Calculations on ordered Pt₂Ge₀.₂₅Si₀.₇₅ (space group P2/m) ((001) in-plane biaxial strain of -0.5%) with PBEsol yield a calculated energy band gap of 0.0 eV.

With PET-OMat-S (machine-learned potential), we obtain for Hf₃GeO₈ (space group Cmmm) an atomic volume of 11 A^3/atom.

Calculations on Ge₂SiN₄ (space group P2₁/m) ((001) in-plane biaxial strain of +0.8%) with PET-OMAD-S+D3(BJ) (machine-learned potential) yield an E_strain of 1.689 meV atom⁻¹ and a direction-averaged in-plane stress σip (positive for tension) of 2.899 GPa.

Calculations on Pb2HfZrO6 (space group I4mm) (-1% biaxial strain in the (110) plane) with r2SCAN yield a lattice parameter along the a axis of 5.825 Å, a c of 8.367 Å, a calculated density of 9.127 g cm⁻³, an avg. NN distance rNN of 2.130 Å, a shortest Hf–X distance (X in the first shell) of 1.972 Å and a distance from Hf to its farthest first-shell neighbor of 2.189 Å.

Calculations on RuNiGe₂ (space group P2₁) with SevenNet-l3i5 (machine-learned potential) yield an atomic volume of 14 A^3/atom.

With MACE-MPA-0 (machine-learned potential), we obtain for Mn (space group Im-3m) a bulk elastic modulus of 115 GPa. In experiments on Mn (I-43m), the bulk modulus is 119 GPa (298 K).

With PBEsol, we obtain for GaAlPSb (space group Pmm2) ((010) in-plane biaxial strain of +2%) a lattice parameter along the a axis of 4.170 Å, a unit cell dimension b of 4.051 Å, a c of 5.918 Å, a calculated density of 4.143 g cm⁻³, an avg. NN distance rNN of 2.481 Å and a shortest Sb–X distance (X in the first shell) of 2.610 Å.

Calculations on Y2GeSiO7 (space group Cm) with r2SCAN yield a Hill shear modulus of 54.94 GPa and an aggregate Young's modulus Y (VRH) of 145.5 GPa.

Calculations on MgZnSn₂O₆ (space group R3) (+3.6% biaxial strain parallel to (0001), zero out-of-plane strain) with PBE+D3 yield a calculated energy band gap of 1.2 eV.

With PBE, we obtain for cubic SnTe an atomic volume of 33 A^3/atom. Measurements on it find a volume of 31.45 Å³/atom (diffraction).

With PBEsol, we obtain for MgZnSiGeO₆ (space group R3) ((0001) in-plane biaxial strain of -3%) a calculated direct band gap of 3.773 eV.

Calculations on Cu2O (space group Pn-3m) with HSE06 yield a calculated direct band gap of 1.946 eV. As measured, it has a band gap of 2.17 eV (cubic, 298 K).